Computed values

Experimentally, In2S3 (I41/amd) has a bulk modulus of 63 GPa (powder, high-pressure X-ray diffraction).
Task: estimate the PBEsol result for diindium trisulfide (No. 9).
Answer: bulk modulus 23 GPa